Calculated properties

Ru4Nb4C3N (I4mm) by r²SCAN+SOC → ΔH_f -0.46 eV per atom
AlCu2Ta (P4/mmm) by DFT-r2SCAN → ΔH_f -0.13 eV per atom
MgYPt2 (Fm-3m) by r²SCAN-L (remark: doubtful: it includes the strain energy of another functional's geometry) → ΔH_f -1.03 eV per atom
La2ZnO4 (C2/m) by DFT-PBEsol → ΔH_f -2.86 eV per atom
L12 Ir3U by LDA+SOC → ΔH_f -0.63 eV per atom
CoO (P63mc) by DFT-PBEsol (remark: not the ground state) → ΔH_f -0.63 eV per atom; vs expt.: CoO (Fm-3m): formation enthalpy -237.9 kJ/mol
ordered SnS0.75Se0.75Te0.5 (Pm) by MACE-MPA-0 (machine-learned potential) (remark: doubtful: it includes the strain energy of another functional's geometry) → ΔH_f -0.28 eV per atom
Al3Nb2Hf4C3 (C2/c) by SCAN+rVV10 (remark: doubtful: it includes the strain energy of another functional's geometry) → ΔH_f -0.74 eV per atom